Computed values

Calculations on the (100) surface of In5P3As2 (C2) (9.4 Å film) with DFT-HSE06 yield a calculated minimum direct energy gap of 1.591 eV. In experiments on In5P3As2 (alloy, F-43m), the band gap is 0.93 eV (film, 4 K, photoluminescence).
With MVS, we obtain for a 2D sheet of CdBr2 (No. 166) (thickness of 3 layers) a calculated minimum direct energy gap of 4.415 eV.
Calculations on Ba3IrC3N3 (No. 176) with TM yield a calculated minimum direct energy gap of 1.087 eV.
Calculations on GaAl4P2As3 (No. 44) with HSE12 yield a calculated minimum direct energy gap of 2.449 eV.
With DFT (LDA), we obtain for the (10-10) face of SnGe (No. 186) (H-terminated 11.2 Å slab) a calculated minimum direct energy gap of 0.276 eV.
Calculations on ScSbTe (No. 62) with optB88-vdW (remark: doubtful: the gap is so narrow that the bands may be crossed or inverted) yield a calculated minimum direct energy gap of 0.490 eV.
Calculations on the (11-20) face of Rb2NaIrBr6 (No. 164) (11.0 Å slab) with DFT-HSE06 yield a calculated minimum direct energy gap of 2.991 eV.
With WC, we obtain for the (11-20) face of Ga2NAs (No. 160) (5.4 Å slab) a calculated minimum direct energy gap of 0.567 eV.
Calculations on the (11-20) surface of MgPb2S2Se (P3m1) (10.1 Å film) with DFT-HSE06 yield a calculated minimum direct energy gap of 1.483 eV.
With DFT-HSE06, we obtain for the (11-20) face of TlAsF6 (No. 148) (11.3 Å slab) a calculated minimum direct energy gap of 6.735 eV.
With DFT-r2SCAN, we obtain for the (100) face of K2CdSnS4 (No. 121) (15.4 Å slab) a calculated minimum direct energy gap of 2.801 eV.
With DFT-PBEsol, we obtain for the (11-20) face of CdTiTeO6 (No. 149) (10.3 Å slab) a calculated minimum direct energy gap of 1.954 eV.